At the r²SCAN level, monoclinic intermetallic Fe$_2$Zn$_5$ (C2/m) shows a maximum magnetic moment on an individual atom of 2.69 Bohr magnetons, a saturation magnetisation μ_0M_s of 0.63 T and an absolute spin polarisation at the Fermi level of 8 %.

At the r²SCAN level, orthorhombic Sr$_3$LaZnRuO$_8$ (Amm2) shows a maximum magnetic moment on an individual atom of 1.52 Bohr magnetons, a saturation magnetisation μ_0M_s of 0.00 T and a ferromagnetic stabilization energy relative to the lowest competing magnetic order of -12 meV per magnetic atom.

At the r²SCAN level, rhombohedral intermetallic Ta$_4$V$_9$ (R$\bar{3}$m) (remark: the magnetic order is undecided) shows a maximum magnetic moment on an individual atom of 0.71 Bohr magnetons, a saturation magnetisation μ_0M_s of 0.06 T, an absolute spin polarisation at the Fermi level of 17 % and a ferromagnetic stabilization energy relative to the lowest competing magnetic order of 3 meV per magnetic atom.

At the r²SCAN+rVV10 level, rhombohedral Fe$_7$Ge$_3$ (iron germanide) (R$\bar{3}$m) shows a maximum magnetic moment on an individual atom of 2.80 Bohr magnetons, a saturation magnetisation μ_0M_s of 1.60 T, an absolute spin polarisation at the Fermi level of 46 % and a ferromagnetic stabilization energy relative to the lowest competing magnetic order of 26 meV per magnetic atom.

According to r²SCAN, tetragonal Mn$_5$B$_3$ (manganese boride) (I4/mcm) has a maximum magnetic moment on an individual atom of 2.22 Bohr magnetons, a saturation magnetisation μ_0M_s of 1.38 T, an absolute spin polarisation at the Fermi level of 35 % and a ferromagnetic stabilization energy relative to the lowest competing magnetic order of 59 meV per magnetic atom.

At the HSE06 level, trigonal Ba$_3$Fe$_3$Ge$_2$TaO$_{14}$ (P321) (remark: the magnetic order is undecided) shows a maximum magnetic moment on an individual atom of 3.84 Bohr magnetons, a saturation magnetisation μ_0M_s of 0.17 T and a ferromagnetic stabilization energy relative to the lowest competing magnetic order of -16 meV per magnetic atom.

According to r²SCAN+U, monoclinic Mg$_2$NiO$_3$ (magnesium nickel oxide) (C2/m) has a maximum magnetic moment on an individual atom of 1.69 Bohr magnetons, a saturation magnetisation μ_0M_s of 0.00 T and a ferromagnetic stabilization energy relative to the lowest competing magnetic order of -2 meV per magnetic atom.

According to r²SCAN+rVV10, triclinic In$_7$WSe$_{20}$ (indium tungsten selenide) (P1) has a maximum magnetic moment on an individual atom of 1.47 Bohr magnetons, a saturation magnetisation μ_0M_s of 0.00 T and a ferromagnetic stabilization energy relative to the lowest competing magnetic order of -21 meV per magnetic atom.

At the r²SCAN+U level, monoclinic CeMoO$_4$ (cerium molybdenum oxide) (C2/c) shows a maximum magnetic moment on an individual atom of 0.99 Bohr magnetons, a saturation magnetisation μ_0M_s of 0.31 T and a ferromagnetic stabilization energy relative to the lowest competing magnetic order of 8 meV per magnetic atom.

According to r²SCAN, trigonal Ag$_8$Al$_7$NbO$_{16}$ (silver aluminum niobium oxide) (P$\bar{3}$m1) (remark: the magnetic order is undecided) has a maximum magnetic moment on an individual atom of 0.45 Bohr magnetons, a saturation magnetisation μ_0M_s of 0.04 T, an absolute spin polarisation at the Fermi level of 49 % and a ferromagnetic stabilization energy relative to the lowest competing magnetic order of -5 meV per magnetic atom.

At the HSE06 level, triclinic La$_8$OsV$_7$O$_{32}$ (lanthanum osmium vanadium oxide) (P1) (remark: the magnetic order is undecided) shows a maximum magnetic moment on an individual atom of 0.40 Bohr magnetons and a saturation magnetisation μ_0M_s of 0.02 T.

At the r²SCAN level, cubic In$_2$V$_2$O$_7$ (indium vanadium oxide) (Fd$\bar{3}$m) (remark: the magnetic order is undecided) shows a maximum magnetic moment on an individual atom of 0.80 Bohr magnetons, a saturation magnetisation μ_0M_s of 0.20 T, an absolute spin polarisation at the Fermi level of 97 % and a ferromagnetic stabilization energy relative to the lowest competing magnetic order of 1 meV per magnetic atom.

According to r²SCAN, orthorhombic NbNiB$_3$ (niobium nickel boride) (Cmcm) (remark: the magnetic order is undecided) has a maximum magnetic moment on an individual atom of 0.14 Bohr magnetons, a saturation magnetisation μ_0M_s of 0.05 T, an absolute spin polarisation at the Fermi level of 50 % and a ferromagnetic stabilization energy relative to the lowest competing magnetic order of 3 meV per magnetic atom.

As measured, CoPt3 (Pm-3m) has an ordered moment of 1.64 μB (for Co, polarized neutron diffraction) and a saturation magnetisation of 0.377 T. According to r²SCAN, L12-ordered CoPt$_3$ has a maximum magnetic moment on an individual atom of 2.30 Bohr magnetons, a saturation magnetisation μ_0M_s of 0.62 T, an absolute spin polarisation at the Fermi level of 8 % and a ferromagnetic stabilization energy relative to the lowest competing magnetic order of 50 meV per magnetic atom.

According to r²SCAN, orthorhombic intermetallic MnFe$_{14}$Al (Cmmm) has a maximum magnetic moment on an individual atom of 3.13 Bohr magnetons, a saturation magnetisation μ_0M_s of 2.40 T, an absolute spin polarisation at the Fermi level of 53 % and a ferromagnetic stabilization energy relative to the lowest competing magnetic order of 12 meV per magnetic atom.

According to r²SCAN, V2FeB2 (P4/mbm) has a maximum magnetic moment on an individual atom of 2.11 Bohr magnetons, a saturation magnetisation μ_0M_s of 0.00 T, an absolute spin polarisation at the Fermi level of 0.00 % and a ferromagnetic stabilization energy relative to the lowest competing magnetic order of -44 meV per magnetic atom.

According to r²SCANh, monoclinic FeGa$_7$Al$_{24}$N$_{32}$ (iron gallium aluminum nitride) (Cm) (remark: the magnetic order is undecided) has a maximum magnetic moment on an individual atom of 3.70 Bohr magnetons and a saturation magnetisation μ_0M_s of 0.09 T.

At the r²SCAN level, tetragonal intermetallic Fe$_5$Ni$_2$ (I4/mmm) shows a maximum magnetic moment on an individual atom of 3.00 Bohr magnetons, a saturation magnetisation μ_0M_s of 2.28 T, an absolute spin polarisation at the Fermi level of 75 % and a ferromagnetic stabilization energy relative to the lowest competing magnetic order of 53 meV per magnetic atom.

At the r²SCAN level, triclinic AuZr$_7$O$_{16}$ (gold zirconium oxide) (P1) (remark: the magnetic order is undecided) shows a maximum magnetic moment on an individual atom of 0.38 Bohr magnetons, a saturation magnetisation μ_0M_s of 0.04 T and a ferromagnetic stabilization energy relative to the lowest competing magnetic order of -1 meV per magnetic atom.

Measurements on Co2GeO4 (Fd-3m) find an ordered moment of 3.2 μB (cubic, for Co, 4.2 K). According to r²SCAN+U, cubic cobalt orthogermanate (Fd$\bar{3}$m) (remark: the magnetic order is undecided) has a maximum magnetic moment on an individual atom of 2.62 Bohr magnetons, a saturation magnetisation μ_0M_s of 0.97 T and a ferromagnetic stabilization energy relative to the lowest competing magnetic order of 0.0 meV per magnetic atom.

According to HSEsol, tetragonal FeIn$_{31}$O$_{32}$ (iron indium oxide) (I4mm) (remark: the magnetic order is undecided) has a maximum magnetic moment on an individual atom of 3.80 Bohr magnetons and a saturation magnetisation μ_0M_s of 0.05 T.

According to r²SCAN, Sc4NiCd (F-43m) (remark: the magnetic order is undecided) has a maximum magnetic moment on an individual atom of 0.19 Bohr magnetons, a saturation magnetisation μ_0M_s of 0.10 T and an absolute spin polarisation at the Fermi level of 20 %.

At the r²SCAN level, tetragonal CaMo$_2$O$_4$ (calcium molybdenum oxide) (I$\bar{4}$m2) shows a maximum magnetic moment on an individual atom of 1.04 Bohr magnetons and a saturation magnetisation μ_0M_s of 0.00 T.

According to r²SCAN+rVV10, tetragonal intermetallic La$_5$GaSn$_2$ (I4/mcm) (remark: the magnetic order is undecided) has a maximum magnetic moment on an individual atom of 0.34 Bohr magnetons, a saturation magnetisation μ_0M_s of 0.12 T and an absolute spin polarisation at the Fermi level of 47 %.

According to r²SCAN+rVV10, Cu8Hg4TcSi3Te8Se8 (C2) has a maximum magnetic moment on an individual atom of 0.63 Bohr magnetons, a saturation magnetisation μ_0M_s of 0.00 T and a ferromagnetic stabilization energy relative to the lowest competing magnetic order of -4 meV per magnetic atom.

According to r²SCAN, hexagonal ZrMn$_6$Si$_6$ (zirconium manganese silicide) (P6/mmm) has a maximum magnetic moment on an individual atom of 2.22 Bohr magnetons, a saturation magnetisation μ_0M_s of 0.00 T, an absolute spin polarisation at the Fermi level of 0.00 % and a ferromagnetic stabilization energy relative to the lowest competing magnetic order of -21 meV per magnetic atom.

According to r²SCAN+rVV10, Rb2AgHg2Cl8 (C2/m) has a maximum magnetic moment on an individual atom of 0.34 Bohr magnetons, a saturation magnetisation μ_0M_s of 0.00 T and a ferromagnetic stabilization energy relative to the lowest competing magnetic order of -30 meV per magnetic atom.

At the r²SCAN level, La2Cu(SeO3)4 (P21/c) shows a maximum magnetic moment on an individual atom of 0.67 Bohr magnetons, a saturation magnetisation μ_0M_s of 0.00 T and a ferromagnetic stabilization energy relative to the lowest competing magnetic order of -2 meV per magnetic atom.

In experiments on Sr2CuO3 (Immm), the ordered moment is 0.06 μB (orthorhombic chain cuprate, single crystal, for Cu, muon spin rotation and neutron diffraction). At the r²SCAN+U level, Sr2CuO3 (Immm) shows a maximum magnetic moment on an individual atom of 0.53 Bohr magnetons, a saturation magnetisation μ_0M_s of 0.00 T and a ferromagnetic stabilization energy relative to the lowest competing magnetic order of -175 meV per magnetic atom.

At the r²SCAN+rVV10 level, trigonal Mn$_2$TiS$_6$ (manganese titanium sulfide) (P$\bar{3}$m1) (remark: the magnetic order is undecided) shows a maximum magnetic moment on an individual atom of 3.02 Bohr magnetons, a saturation magnetisation μ_0M_s of 0.42 T and a ferromagnetic stabilization energy relative to the lowest competing magnetic order of 0.0 meV per magnetic atom.

At the r²SCAN+U+rVV10 level, MoBr2Cl (Pmmn) shows a maximum magnetic moment on an individual atom of 2.12 Bohr magnetons, a saturation magnetisation μ_0M_s of 0.00 T and a ferromagnetic stabilization energy relative to the lowest competing magnetic order of -133 meV per magnetic atom.

At the r²SCAN level, hexagonal intermetallic MnCuGa (P6$_3$/mmc) shows a maximum magnetic moment on an individual atom of 3.85 Bohr magnetons, a saturation magnetisation μ_0M_s of 0.00 T, an absolute spin polarisation at the Fermi level of 0.00 % and a ferromagnetic stabilization energy relative to the lowest competing magnetic order of -34 meV per magnetic atom.